DFT results

According to rev-vdW-DF2, wurtzite cadmium monosulfide [P6_3mc, #186] has a second-order elastic constant C33 of 88.6 GPa, a second-order elastic constant C44 of 13.6 GPa and a second-order elastic constant C66 of 14.9 GPa. Experiment gives it a C33 of 94.1 GPa (hexagonal, single crystal, 298 K), a C44 of 14.9 GPa and a C66 of 16.3 GPa.